## In2O3 [R-3c], on the lattice of Ti2O3
DFT (LDA) results
remark: without LO-TO splitting
highest phonon wavenumber at q = 0 (without LO–TO splitting): 862 cm^-1
experimental value: In2O3 (Ia-3): highest zone-centre phonon = 636 cm⁻¹ (at 10 K, by Raman spectroscopy, on a single crystal)